DFT results

compound; space group; case; measured; method; remark; highest optical phonon frequency at Γ [cm-1]
Pt3ZrS8; P-3m1, No. 164; on the lattice of Hf3ZrS8; -; r2SCAN+D3(BJ); without LO-TO splitting; 334
C49 hafnium disilicide; -; at 8 GPa; -; MACE-MPA-0 (machine-learned potential); without LO-TO splitting; 434
PdCo4Ni; P2/m, No. 10; -; -; r2SCAN; without LO-TO splitting; 298
BAl3Sb4; R3m, No. 160; -; -; MACE-MPA-0 (machine-learned potential); without LO-TO splitting; 452
PdK2F3Br; Amm2, No. 38; -; -; r2SCAN; without LO-TO splitting; 511
Cd2Mg2NaP3; R-3m, No. 166; -; -; HSE06; without LO-TO splitting; 378
Sn2RbCsO3; C2, No. 5; on the lattice of CsKSn2O3; -; r2SCAN; without LO-TO splitting; 676
AuCsSe3; C2/c, No. 15; +3.6% shear strain between [001] and [010]; unstrained AuCsSe3 (C2/c): highest zone-centre phonon 243 cm⁻¹ (powder, far-IR absorption); r2SCAN; without LO-TO splitting; 237
Ge2Sn3; Imma; -; -; r2SCAN; without LO-TO splitting; 234
ZrCuY3S7; P6_3mc, No. 186; -; -; HSE06; without LO-TO splitting; 401
ZrBi2O5; Cmc2_1, No. 36; -; -; PBEsol; without LO-TO splitting; 780
Hg3K3Rb3Te2Se; Imm2, No. 44; at 3 GPa; -; r2SCAN; without LO-TO splitting; 140
ZnBe3Se4; P-43m, No. 215; at 5 GPa; -; vdW-DF3-opt1; without LO-TO splitting; 588
ordered In0.6Al0.4P0.6As0.4; R3m, No. 160; at 3 GPa; -; PBEsol; without LO-TO splitting; 450
InZnSc2; P4/mmm, No. 123; -; -; PBEsol; without LO-TO splitting; 227
AlMgCa; Imma, No. 74; -; -; SevenNet-0 (machine-learned potential); without LO-TO splitting; 263